YFe4Ge2 (P42/mnm): calculated and measured properties

Lattice constant a. Calculations give 7.13 Å with PBEsol. In the lab it is 7.315 Å (polycrystal, 293 K, neutron powder diffraction).

Lattice constant c. Calculations give 3.741 Å with PBEsol. Measurements give 3.867 Å (polycrystal, 293 K, neutron powder diffraction).